anglesite (O₄PbS) [Pnma, no. 62]; r2SCAN meta-GGA (remark: of the electrons alone, at long wavelengths); refractive index 1.88; birefringence 0.0191; vs experimental value: refractive index = 1.89 (anglesite, at 589 nm), size of the birefringence = 0.017 (anglesite, at 589 nm, gamma minus alpha)
langasite-type Ga₃O₁₄Si₂Sr₃Ta; DFT-LDA (remark: of the electrons alone, at long wavelengths); refractive index 1.87; birefringence 0.0708
B1 BaS; r²SCAN+D3 (remark: of the electrons alone, at long wavelengths); refractive index 2.10; birefringence 0.000; vs experimental value: refractive index = 2.155 (at 589 nm, 298 K)
CsCl-type CsBr [Pm-3m]; HSE06+D3 (remark: of the electrons alone, at long wavelengths); refractive index 1.72; birefringence 0.000; vs experimental value: refractive index = 1.6984 (at 589.3 nm)
hübnerite (MnO₄W); PBEsol+U (remark: of the electrons alone, at long wavelengths, on the crystal relaxed again in that, with a U of 3.9 eV on Mn and 6.2 eV on W); refractive index 2.29; birefringence 0.167; vs experimental value: refractive index = 2.22 (huebnerite, at 589 nm), size of the birefringence = 0.13 (hübnerite, single crystal, at 589 nm)
BaO₇P₂Zn [P-1, no. 2]; r²SCAN0 (remark: of the electrons alone, at long wavelengths); refractive index 1.64; birefringence 0.0410
zinc-blende CSi, on the r2SCAN structure; r²SCAN with independent particles and r²SCAN's gap, at long wavelengths; refractive index 2.56; birefringence 0.000; vs experimental value: refractive index = 2.65 (cubic, at 589 nm); CSi (hexagonal (synthetic moissanite), P63mc): size of the birefringence = 0.043 (single crystal, at 589 nm)
perovskite BaS₃Zr; revPBE+D3 (remark: of the electrons alone, at long wavelengths); refractive index 3.08; birefringence 0.0362
Ga₂MgS₄ [C2/c, no. 15]; revPBE (remark: of the electrons alone, at long wavelengths); refractive index 2.32; birefringence 0.125
spinel MnFe2O4 [Fd-3m]; HSEsol (remark: of the electrons alone, at long wavelengths); refractive index 2.35; birefringence 0.000; vs experimental value: refractive index = 2.3 (jacobsite, at 589 nm)
tetragonal CdP₂; DFT-LDA (remark: of the electrons alone, at long wavelengths); refractive index 3.23; birefringence 0.0995; vs experimental value: refractive index = 3.422 (single crystal, at 632.8 nm, in the basal plane, 293 K)
sphalerite-type CdTe; r²SCANh (remark: of the electrons alone, at long wavelengths); refractive index 2.66; birefringence 0.000; vs experimental value: refractive index = 2.67 (at 2000 nm)
lithiophilite (LiMnO₄P), on the r2SCAN+D4 structure; HSE06 hybrid DFT (remark: on the structure from r²SCAN+D4, of the electrons alone, at long wavelengths); refractive index 1.68; birefringence 0.0150; vs experimental value: refractive index = 1.663 (at 589 nm, least principal value), size of the birefringence = 0.01 (lithiophilite, single crystal, at 589 nm)
B₂CuO₄ [I-42d, no. 122], on the r2SCAN structure; r²SCAN with independent particles and HSE06's gap, at 589 nm; refractive index 1.80; birefringence 0.0517; vs experimental value: refractive index = 1.75 (at 589 nm), size of the birefringence = 0.0031 (at 800 nm, 293 K, static birefringence at the 1.55 eV probe energy)
AlO₃Sm perovskite; r2SCAN meta-GGA (remark: of the electrons alone, at long wavelengths); refractive index 2.02; birefringence 0.0401
Ba3V4O13 [C2/c]; RPBE (remark: it relaxed far from the starting structure; of the electrons alone, at long wavelengths); refractive index 1.81; birefringence 0.0392
rock-salt OSr [Fm-3m, no. 225]; DFT-LDA (remark: of the electrons alone, at long wavelengths); refractive index 1.97; birefringence 0.000; vs experimental value: refractive index = 1.87 (rock-salt, at 589 nm)
MgAl2O4 spinel [Fd-3m]; revPBE+D3 (remark: of the electrons alone, at long wavelengths); refractive index 1.75; birefringence 0.000; vs experimental value: refractive index = 1.717 (spinel, single crystal, at 589 nm)
N₆Sr [Fddd, no. 70]; PBE0 (remark: of the electrons alone, at long wavelengths); refractive index 1.66; birefringence 0.355
zinc-blende TeZn, on the r2SCAN+rVV10 structure; r²SCAN+rVV10 with independent particles and G0W0's gap, at long wavelengths; refractive index 2.66; birefringence 0.000; vs experimental value: refractive index = 2.79 (at 1064 nm)
Ag₂Mo₂O₇ [P-1, no. 2]; DFT (PBE) (remark: it relaxed far from the starting structure; of the electrons alone, at long wavelengths); refractive index 2.42; birefringence 0.349
danburite (B₂CaO₈Si₂); HSE06 hybrid DFT (remark: of the electrons alone, at long wavelengths); refractive index 1.62; birefringence 0.00561; vs experimental value: refractive index = 1.633 (danburite, at 589 nm), size of the birefringence = 0.006 (danburite, single crystal, at 589 nm)
α-B₃BiO₆; BLYP (remark: it relaxed far from the starting structure; of the electrons alone, at long wavelengths); refractive index 1.81; birefringence 0.185; vs experimental value: refractive index = 1.8111 (at 589 nm, middle principal value)
antimonselite (Sb₂Se₃), on the r2SCAN+rVV10 structure; r²SCAN+rVV10 with independent particles and G0W0's gap (remark: at long wavelengths); refractive index 3.87; birefringence 0.672; vs experimental value: refractive index = 4.05 (at 1550 nm, crystalline state, ellipsometry)